First-principles data

r²SCAN shifted to the HSE06 gap run on Ag2TiV2S6 [C2/m, no. 12] finished: refractive index at long wavelengths = 3.69, electronic permittivity = 13.6, refractive index at 589 nm = 2.81, birefringence at long wavelengths = 1.484, birefringence at 589 nm = 0.486, onset of direct absorption at 1 per μm = 0.70 eV
r²SCAN+rVV10 shifted to the HSE06 gap run on C9H10HoNO9 [P-1] finished: refractive index at long wavelengths = 1.71, electronic permittivity = 2.91, refractive index at 589 nm = 1.75, birefringence at long wavelengths = 0.248, birefringence at 589 nm = 0.293, Abbe number = 21
r²SCAN+rVV10 shifted to the HSE06 gap run on Y4OsCl4 [C2/c, no. 15] finished: refractive index at long wavelengths = 2.85, electronic permittivity = 8.13, refractive index at 589 nm = 3.53, birefringence at long wavelengths = 0.128, birefringence at 589 nm = 0.883, onset of direct absorption at 1 per μm = 1.52 eV
r²SCAN+rVV10 shifted to the HSE06 gap run on Tl2Pb2US6 [C2/m] finished: refractive index at long wavelengths = 2.74, electronic permittivity = 7.48, refractive index at 589 nm = 3.04, birefringence at long wavelengths = 0.206, birefringence at 589 nm = 0.334, onset of direct absorption at 1 per μm = 2.55 eV
r²SCAN+rVV10 shifted to the HSE06 gap run on Ba2InAsS5 [Cmc21, no. 36] finished: refractive index at long wavelengths = 2.59, electronic permittivity = 6.73, refractive index at 589 nm = 2.84, birefringence at long wavelengths = 0.307, birefringence at 589 nm = 0.483, onset of direct absorption at 1 per μm = 2.66 eV
r²SCAN shifted to the HSE06 gap run on EuC2O2N2 [R3c, no. 161] finished: refractive index at long wavelengths = 2.09, electronic permittivity = 4.38, refractive index at 589 nm = 2.78, birefringence at long wavelengths = 0.373, birefringence at 589 nm = 0.630, onset of direct absorption at 1 per μm = 2.17 eV
r²SCAN shifted to the HSE06 gap run on Rh2S3 [R-3c, no. 167] finished: refractive index at long wavelengths = 4.13, electronic permittivity = 17.0, refractive index at 589 nm = 5.29, birefringence at long wavelengths = 0.053, birefringence at 589 nm = 0.587, onset of direct absorption at 1 per μm = 1.44 eV
r²SCAN+rVV10 shifted to the HSE06 gap run on GaS [P-6m2, no. 187] finished: refractive index at long wavelengths = 2.49, electronic permittivity = 6.20, refractive index at 589 nm = 2.63, birefringence at long wavelengths = 0.046, birefringence at 589 nm = 0.020, onset of direct absorption at 1 per μm = 2.92 eV; vs expt.: GaS (P63/mmc): refractive index = 2.715 (at 633 nm), electronic permittivity = 7.2 (in the basal plane, at 295 K, by far-infrared transmission, on a single crystal)